Computed values

Formula & Space group & System & Theory & Remark & Result & experiment \\
\hline
KSrAl7Ge & P4mm & - & PBE & - & volume 22.5 Å³ per atom & - \\
TiSe2 & P42/nmc & - & HSE06 & - & calculated band gap 0.43 eV & TiSe2 (P-3m1): band gap = 0.07 eV \\
YLuH6O6 & P-6 & - & LAK & - & energy of formation -2.15 eV per atom & - \\
InY2AlN4 & P3m1 & +1% biaxial strain in the (0001) plane & PBEsol & - & hole mass (harmonic mean over directions) 1.957 m_e; energy relative to the unstrained cell 1.325 meV/atom; mean in-plane stress, positive in tension 1.425 GPa & - \\
KInOSe & Pmm2, orthorhombic & under uniaxial strain of -1.2% in the [100] direction & MACE-MPA-0 (machine-learned potential) & - & energy relative to the unstrained cell 0.712 meV/atom; uniaxial stress, positive in tension -0.716 GPa & - \\
AlBNP & P$\bar{6}$m2, hexagonal & - & optB86b-vdW & - & volume 15.5 Å³ per atom & - \\
LaZrNO$_2$ & Pmma, orthorhombic & pressure: 2.5 GPa & r2SCAN & doubtful & hole mass (harmonic mean over directions) 0.662 m_e & - \\
Ruddlesden-Popper Sr$_2$HfO$_4$ & - & - & LAK & - & volume 15.4 Å³ per atom & - \\